[r²SCAN] iridium platinum silicide IrPt₃Si₄ (Pm, #6), Ga on the Si site (site 1 of 4), with 12.5% gallium: DOS near EF (about ±0.4 eV) = 0.191 states/eV per atom
[SevenNet-l3i5 (machine-learned potential)] RuCuAl₄ intermetallic (P2₁/m, #11), (1 0 0) face, 4.1 Å thick film: E_surf = 1.5 J/m²
[PET-OMat-S (machine-learned potential)] Sn2Pb3Si3 (P3m1), (11-20) surface, 4.4 Å film: E_surf = 0.3 J/m²
[GGA-PBEsol] BaAg2Ga (R-3m), (11-20) surface, 4.6 Å film: average distance from each atom to its closest neighbor = 2.804 angstrom, extent of the slab's atomic coordinates along the surface normal = 2.349 angstrom, closest atom–atom distance = 2.596 angstrom
[PBEsol+D3] indium aluminum nitride InAl₂N₃ (Cm, #8), neutral Al-site vacancy (site 2 of 4), vs. pure elements, 36 atoms/cell (remark: doubtful: it includes the strain energy of another functional's geometry): ΔEf = 9.5 eV
[RPBE] Ti₂CoAl₃ intermetallic (P4mm, #99), (1 1 0) face, 8.2 Å thick film (remark: doubtful: it includes the strain energy of another functional's geometry): E_surf = 1.4 J/m²
[GGA-PBEsol] Pt₂NiCuAl₅ intermetallic (P3m1, #156), (112̄0) face, 6.1 Å thick film: E_surf = 1.5 J/m²
[BLYP] gallium aluminum arsenide Ga₂AlAs₃ (Imm2, #44), neutral native Ga interstitial, vs. pure elements, 30 atoms/cell (remark: doubtful: it includes the strain energy of another functional's geometry): ΔEf = 3.2 eV
[GGA-PBE] potassium rubidium hafnium chloride KRbHfCl₆ (F4̄3m, #216): E_f = -2.0 eV per atom
[PBE+D3(BJ)] 3R-MoSe2 (R3m), sheet, 4 layers: cleaving energy = 0.6 J/m²
[PET-OMAD-S+D3(BJ) (machine-learned potential)] Bi₄SSeTe₄ (C2/m, #12), ultrathin sheet, 2 layers thick: cleaving energy = 0.7 J/m²
[GGA-PBEsol] orthorhombic VCrO₄(1 1 0) surface (Cmcm, #63), 13.8 Å thick film: E_vac − E_CBM = 4.7 eV
[PBE0@PBE] cadmium aluminum sulfide CdAl₂S₄ (I4₁/amd, #141), Zn on the Cd site, 1 out of 4: theoretical maximum gap around the Fermi energy = 4.171 eV, theoretical energy separation between the highest filled and lowest empty states = 4.171 eV [observed: CdAl2S4 (I-4): optical gap = 3.94 eV (assuming a direct transition, at 85 K, from optical transmittance and reflectance, on a single crystal)]
[r2SCAN+rVV10] hafnium zirconium nitride Hf₄ZrN₅ (I4/m, #87), neutral N-site vacancy (next to 5 Hf and 1 Zr), vs. pure elements, 30 atoms/cell (remark: doubtful: it includes the strain energy of another functional's geometry): ΔEf = 3.8 eV
[HSE06@PBE] hexagonal Na₃P(0001) surface, 17.5 Å thick film (remark: doubtful: the k-mesh, or the interpolation on it, may be too coarse): valence band maximum below the vacuum level = 3.1 eV
[r²SCAN] MgZn3O4 (P3m1): theoretical maximum gap around the Fermi energy = 1.620 eV, theoretical energy separation between the highest filled and lowest empty states = 1.620 eV [observed: MgZn3O4 (alloy, P63mc): band gap = 3.83 eV (film, optical absorption)]
[WC] CdSn2Te3 (P-3m1), (10-10) surface, 15.5 Å film: theoretical minimum direct band gap = 0.509 eV
[DFT-LDA] ScGaAlInO6 (R3): bulk modulus B = 198 GPa
[PBE+D3(BJ)] CsRb intermetallic, (010) slab, approximately 13 Å thick, indexed in the unit cell of the ordered structure: DOS near EF (about ±0.2 eV) = 1.055 states/eV per atom
[WC] PdPt intermetallic, (101) slab, around 11 Å thick, {111} surface in the parent cubic setting: DOS near EF (about ±0.2 eV) = 1.972 states/eV per atom
[PBE+D3] Na6S2O8FCl (Fm-3m), neutral Na interstitial, 36-atom cell (remark: doubtful): total spin magnetic moment of the cell = 0.219 μ_B, largest atomic spin magnetic moment = 0.027 μ_B
[PBE0@PBE] GaAlN2 (P-4m2), (100) surface, 7.9 Å film: theoretical bandgap = 3.8 eV
[GGA-PBEsol] In6As5Sb (Cm): minimum optical phonon frequency ω_min at the Γ point (imaginary modes negative) = 38.92 cm-1
[r²SCAN] Li2SiO3 (Cmc21), (110) surface, 14.0 Å film: average distance from each atom to its closest neighbor = 1.703 angstrom, extent of the slab's atomic coordinates along the surface normal = 13.90 angstrom, closest atom–atom distance = 1.567 angstrom
[PET-OMat-S (machine-learned potential)] zinc-blende AlP(1 1 0) surface, 11.7 Å thick film: E_surf = 0.9 J/m²
[GGA-PBE] NiAg₃ intermetallic (Pm3̄m, #221), (1 1 1) face, 4.6 Å thick film: WF = 4.7 eV
[PBE+D3(BJ)] SnSSe (P63mc), under +0.75% of biaxial strain in the (0001) plane (on the ordered crystal's own axes): a = 3.779 angstrom, lattice parameter c = 11.84 angstrom
[SevenNet-l3i5+D3(BJ) (machine-learned potential)] SnGeO₄ (P2/c, #13), neutral Ge-site vacancy, vs. pure elements, 24 atoms/cell: ΔEf = 11.8 eV
[MACE-MPA-0 (machine-learned potential)] W₃MoTi₄C₄N₄ (P3m1, #156): bulk modulus B = 291 GPa
[GGA-PBE] pyrite-type PdSe₂(0 1 0) surface, 9.4 Å thick film: E_surf = 0.2 J/m²
[DFT-LDA] zinc-blende SnC: G_VRH = 91.78 GPa, isotropic Young's modulus in the Voigt–Reuss–Hill (VRH) scheme = 226.8 GPa, single-crystal elastic constant C11 = 221.4 GPa, single-crystal elastic constant C12 = 103.9 GPa, single-crystal elastic constant C44 = 123.7 GPa, highest Gamma-point phonon wavenumber of the calculated cell = 644.9 cm-1
[PBEsol+U] TiO₂-II(0 0 1) surface (Pbcn, #60), 9.8 Å thick film: E_vac − E_CBM = 4.1 eV [observed: TiO2 (phase not stated): electron affinity = 4 eV]